crystal & space group & system & method & remark & result & experiment \\
\hline
O4 Sn1 V1 & Cmmm & temperature: 300 & hybrid DFT (HSE06) & without scattering by spins & lattice contribution to the thermal conductivity at room temperature, maximum over all directions (Boltzmann transport, HSE06) 23.89 W/(m K); isotropic average of κ$_{l}$ at room temperature in the absence of isotopic disorder (HSE06 Boltzmann transport calculation) 18.92 W/(m K); a-axis lattice thermal conductivity at room temperature (BTE, HSE06) 18.72 W/(m K); lattice contribution to the thermal conductivity along b at room temperature (Boltzmann transport, HSE06 hybrid functional) 13.33 W/(m K); lattice thermal conductivity along the c axis at room temperature (BTE, HSE06) 23.89 W/(m K) & - \\
Al1 I3 O9 & P6$_{3}$ & - & hybrid DFT (HSE06) & - & lattice contribution to the thermal conductivity at room temperature, maximum over all directions (Boltzmann transport, HSE06) 1.90 W/(m K) & - \\
alpha-Hf$_{2}$O(PO$_{4}$)$_{2}$ & C2/m & - & hybrid DFT (HSE06) & - & lattice contribution to the thermal conductivity at room temperature, maximum over all directions (Boltzmann transport, HSE06) 10.20 W/(m K) & - \\
Cd1 Mg1 Te2 & P$\bar{4}$m2 & - & hybrid DFT (HSE06) & - & lattice contribution to the thermal conductivity at room temperature, maximum over all directions (Boltzmann transport, HSE06) 6.68 W/(m K) & - \\
corundum-type Mg$_{4}$Ta$_{2}$O$_{9}$ & P$\bar{3}$c1 & - & hybrid DFT (HSE06) & - & lattice contribution to the thermal conductivity at room temperature, maximum over all directions (Boltzmann transport, HSE06) 7.93 W/(m K) & - \\
Al2 O3 & Pna2$_{1}$ & - & hybrid DFT (HSE06) & - & lattice contribution to the thermal conductivity at room temperature, maximum over all directions (Boltzmann transport, HSE06) 10.20 W/(m K); Δκ$_{L}$/κ$_{L}$ from natural to isotopically pure composition (HSE06, 300 K) 0.78 % & - \\
InAlSb2 & R3m & - & hybrid DFT (HSE06) & - & lattice contribution to the thermal conductivity at room temperature, maximum over all directions (Boltzmann transport, HSE06) 20.68 W/(m K) & - \\
Ga1 Li1 O2 & Pna2$_{1}$ & - & hybrid DFT (HSE06) & - & lattice contribution to the thermal conductivity at room temperature, maximum over all directions (Boltzmann transport, HSE06) 20.90 W/(m K) & - \\
O3 Sr1 Zn2 & Immm & - & hybrid DFT (HSE06) & - & lattice contribution to the thermal conductivity at room temperature, maximum over all directions (Boltzmann transport, HSE06) 4.33 W/(m K) & - \\
ZnGeO$_{3}$ ilmenite & - & - & hybrid DFT (HSE06) & - & lattice contribution to the thermal conductivity at room temperature, maximum over all directions (Boltzmann transport, HSE06) 10.17 W/(m K) & - \\
O1 Te3 Zn4 & P$\bar{4}$3m & - & hybrid DFT (HSE06) & - & lattice contribution to the thermal conductivity at room temperature, maximum over all directions (Boltzmann transport, HSE06) 3.06 W/(m K) & - \\
Cr5 O16 P4 & P$\bar{1}$ & temperature: 300 & hybrid DFT (HSE06) & without scattering by spins & lattice contribution to the thermal conductivity at room temperature, maximum over all directions (Boltzmann transport, HSE06) 4.71 W/(m K); isotropic average of κ$_{l}$ at room temperature in the absence of isotopic disorder (HSE06 Boltzmann transport calculation) 4.10 W/(m K); a-axis lattice thermal conductivity at room temperature (BTE, HSE06) 4.17 W/(m K); lattice contribution to the thermal conductivity along b at room temperature (Boltzmann transport, HSE06 hybrid functional) 4.29 W/(m K); lattice thermal conductivity along the c axis at room temperature (BTE, HSE06) 3.52 W/(m K) & - \\
Mg2OS & Pmmn & - & hybrid DFT (HSE06) & - & lattice contribution to the thermal conductivity at room temperature, maximum over all directions (Boltzmann transport, HSE06) 11.13 W/(m K); Δκ$_{L}$/κ$_{L}$ from natural to isotopically pure composition (HSE06, 300 K) 2.67 % & - \\
Ga1 O3 Si1 & P$\bar{3}$1m & - & hybrid DFT (HSE06) & - & lattice contribution to the thermal conductivity at room temperature, maximum over all directions (Boltzmann transport, HSE06) 50.75 W/(m K) & - \\
Al2 Ca5 Sb6 & Pbam & temperature: 300 & hybrid DFT (HSE06) & - & lattice contribution to the thermal conductivity at room temperature, maximum over all directions (Boltzmann transport, HSE06) 2.43 W/(m K); isotropic average of κ$_{l}$ at room temperature in the absence of isotopic disorder (HSE06 Boltzmann transport calculation) 1.58 W/(m K); τ$_{4ph}$⁻¹/τ$_{tot}$⁻¹ for heat-carrying phonons at room temperature (HSE06, Boltzmann equation) 7.7 %; mean free path above which phonons carry half of the heat at room temperature (Boltzmann transport, HSE06) 15.3 nm; a-axis lattice thermal conductivity at room temperature (BTE, HSE06) 1.17 W/(m K); lattice contribution to the thermal conductivity along b at room temperature (Boltzmann transport, HSE06 hybrid functional) 1.10 W/(m K) & thermal conductivity = 1.5 W/(m K) (polycrystal, 305 K, less the electrons' part) \\
Ca2 O3 Sr1 & P$\bar{3}$m1 & - & hybrid DFT (HSE06) & - & lattice contribution to the thermal conductivity at room temperature, maximum over all directions (Boltzmann transport, HSE06) 9.17 W/(m K) & - \\
Cd3 S4 Zn1 & P$\bar{4}$3m & - & hybrid DFT (HSE06) & - & lattice contribution to the thermal conductivity at room temperature, maximum over all directions (Boltzmann transport, HSE06) 13.22 W/(m K) & - \\
MgCdGe2P4 & I-4 & - & hybrid DFT (HSE06) & - & lattice contribution to the thermal conductivity at room temperature, maximum over all directions (Boltzmann transport, HSE06) 14.91 W/(m K) & - \\
O3 Si1 Zn1 & Cmme & - & hybrid DFT (HSE06) & - & lattice contribution to the thermal conductivity at room temperature, maximum over all directions (Boltzmann transport, HSE06) 7.62 W/(m K) & - \\
MgHg4Te5 & I-4m2 & temperature: 300 & hybrid DFT (HSE06) & k-mesh untested & lattice contribution to the thermal conductivity at room temperature, maximum over all directions (Boltzmann transport, HSE06) 1.15 W/(m K); isotropic average of κ$_{l}$ at room temperature in the absence of isotopic disorder (HSE06 Boltzmann transport calculation) 1.06 W/(m K); a-axis lattice thermal conductivity at room temperature (BTE, HSE06) 1.15 W/(m K); lattice contribution to the thermal conductivity along b at room temperature (Boltzmann transport, HSE06 hybrid functional) 1.15 W/(m K); lattice thermal conductivity along the c axis at room temperature (BTE, HSE06) 0.87 W/(m K) & - \\
Na2BaGeO4 & I-42m & - & hybrid DFT (HSE06) & - & lattice contribution to the thermal conductivity at room temperature, maximum over all directions (Boltzmann transport, HSE06) 2.27 W/(m K) & - \\
sulvanite-type Cu$_{3}$VSe$_{4}$ & - & temperature: 300 & hybrid DFT (HSE06) & - & lattice contribution to the thermal conductivity at room temperature, maximum over all directions (Boltzmann transport, HSE06) 5.40 W/(m K); isotropic average of κ$_{l}$ at room temperature in the absence of isotopic disorder (HSE06 Boltzmann transport calculation) 5.48 W/(m K); τ$_{4ph}$⁻¹/τ$_{tot}$⁻¹ for heat-carrying phonons at room temperature (HSE06, Boltzmann equation) 12.4 %; mean free path above which phonons carry half of the heat at room temperature (Boltzmann transport, HSE06) 101.4 nm; a-axis lattice thermal conductivity at room temperature (BTE, HSE06) 5.40 W/(m K); lattice contribution to the thermal conductivity along b at room temperature (Boltzmann transport, HSE06 hybrid functional) 5.40 W/(m K) & thermal conductivity = 5.79 W/(m K) (295 K, home-made apparatus) \\
double perovskite Sr$_{2}$LuBiO$_{6}$ & - & - & hybrid DFT (HSE06) & - & lattice contribution to the thermal conductivity at room temperature, maximum over all directions (Boltzmann transport, HSE06) 4.03 W/(m K) & - \\
Ag1 Cd2 In1 S4 & Pmn2$_{1}$ & temperature: 300 & hybrid DFT (HSE06) & - & lattice contribution to the thermal conductivity at room temperature, maximum over all directions (Boltzmann transport, HSE06) 3.60 W/(m K); isotropic average of κ$_{l}$ at room temperature in the absence of isotopic disorder (HSE06 Boltzmann transport calculation) 3.47 W/(m K); τ$_{4ph}$⁻¹/τ$_{tot}$⁻¹ for heat-carrying phonons at room temperature (HSE06, Boltzmann equation) 29.7 %; mean free path above which phonons carry half of the heat at room temperature (Boltzmann transport, HSE06) 126.6 nm; a-axis lattice thermal conductivity at room temperature (BTE, HSE06) 3.40 W/(m K); lattice contribution to the thermal conductivity along b at room temperature (Boltzmann transport, HSE06 hybrid functional) 3.34 W/(m K) & - \\
scheelite-type SrMoO$_{4}$ & I4$_{1}$/a & temperature: 300 & hybrid DFT (HSE06) & - & lattice contribution to the thermal conductivity at room temperature, maximum over all directions (Boltzmann transport, HSE06) 3.18 W/(m K); isotropic average of κ$_{l}$ at room temperature in the absence of isotopic disorder (HSE06 Boltzmann transport calculation) 3.09 W/(m K); τ$_{4ph}$⁻¹/τ$_{tot}$⁻¹ for heat-carrying phonons at room temperature (HSE06, Boltzmann equation) 9.6 %; mean free path above which phonons carry half of the heat at room temperature (Boltzmann transport, HSE06) 11.6 nm; a-axis lattice thermal conductivity at room temperature (BTE, HSE06) 3.18 W/(m K); lattice contribution to the thermal conductivity along b at room temperature (Boltzmann transport, HSE06 hybrid functional) 3.18 W/(m K) & thermal conductivity = 4.2 W/(m K) (in the basal plane, 300 K) \\
MgBeSi2P4 & I-4 & - & hybrid DFT (HSE06) & - & lattice contribution to the thermal conductivity at room temperature, maximum over all directions (Boltzmann transport, HSE06) 38.73 W/(m K) & - \\
Mg1 S2 Zn1 & P$\bar{4}$m2 & temperature: 300 & hybrid DFT (HSE06) & - & lattice contribution to the thermal conductivity at room temperature, maximum over all directions (Boltzmann transport, HSE06) 18.71 W/(m K); isotropic average of κ$_{l}$ at room temperature in the absence of isotopic disorder (HSE06 Boltzmann transport calculation) 18.40 W/(m K); τ$_{4ph}$⁻¹/τ$_{tot}$⁻¹ for heat-carrying phonons at room temperature (HSE06, Boltzmann equation) 9.3 %; mean free path above which phonons carry half of the heat at room temperature (Boltzmann transport, HSE06) 90.8 nm; a-axis lattice thermal conductivity at room temperature (BTE, HSE06) 18.71 W/(m K); lattice contribution to the thermal conductivity along b at room temperature (Boltzmann transport, HSE06 hybrid functional) 18.71 W/(m K) & - \\
CaAs2P & P-1 & temperature: 300 & hybrid DFT (HSE06) & - & lattice contribution to the thermal conductivity at room temperature, maximum over all directions (Boltzmann transport, HSE06) 4.42 W/(m K); isotropic average of κ$_{l}$ at room temperature in the absence of isotopic disorder (HSE06 Boltzmann transport calculation) 3.26 W/(m K); τ$_{4ph}$⁻¹/τ$_{tot}$⁻¹ for heat-carrying phonons at room temperature (HSE06, Boltzmann equation) 7.6 %; mean free path above which phonons carry half of the heat at room temperature (Boltzmann transport, HSE06) 17.5 nm; a-axis lattice thermal conductivity at room temperature (BTE, HSE06) 2.51 W/(m K); lattice contribution to the thermal conductivity along b at room temperature (Boltzmann transport, HSE06 hybrid functional) 3.16 W/(m K) & - \\
perovskite LaWN$_{3}$ & - & temperature: 300 & hybrid DFT (HSE06) & - & lattice contribution to the thermal conductivity at room temperature, maximum over all directions (Boltzmann transport, HSE06) 7.72 W/(m K); isotropic average of κ$_{l}$ at room temperature in the absence of isotopic disorder (HSE06 Boltzmann transport calculation) 7.38 W/(m K); τ$_{4ph}$⁻¹/τ$_{tot}$⁻¹ for heat-carrying phonons at room temperature (HSE06, Boltzmann equation) 5.6 %; mean free path above which phonons carry half of the heat at room temperature (Boltzmann transport, HSE06) 15.9 nm; a-axis lattice thermal conductivity at room temperature (BTE, HSE06) 7.72 W/(m K); lattice contribution to the thermal conductivity along b at room temperature (Boltzmann transport, HSE06 hybrid functional) 7.72 W/(m K) & - \\
Ge1 Li2 O3 & Cmc2$_{1}$ & - & hybrid DFT (HSE06) & - & lattice contribution to the thermal conductivity at room temperature, maximum over all directions (Boltzmann transport, HSE06) 14.12 W/(m K) & - \\
orthorhombic ZnGeN$_{2}$ & Pna2$_{1}$ & - & hybrid DFT (HSE06) & - & lattice contribution to the thermal conductivity at room temperature, maximum over all directions (Boltzmann transport, HSE06) 67.45 W/(m K); Δκ$_{L}$/κ$_{L}$ from natural to isotopically pure composition (HSE06, 300 K) 7.8 % & - \\
Mg1 N2 Zr1 & R$\bar{3}$m & temperature: 300 & hybrid DFT (HSE06) & - & lattice contribution to the thermal conductivity at room temperature, maximum over all directions (Boltzmann transport, HSE06) 19.41 W/(m K); isotropic average of κ$_{l}$ at room temperature in the absence of isotopic disorder (HSE06 Boltzmann transport calculation) 17.17 W/(m K); τ$_{4ph}$⁻¹/τ$_{tot}$⁻¹ for heat-carrying phonons at room temperature (HSE06, Boltzmann equation) 5.8 %; mean free path above which phonons carry half of the heat at room temperature (Boltzmann transport, HSE06) 35.5 nm; a-axis lattice thermal conductivity at room temperature (BTE, HSE06) 19.41 W/(m K); lattice contribution to the thermal conductivity along b at room temperature (Boltzmann transport, HSE06 hybrid functional) 19.41 W/(m K) & - \\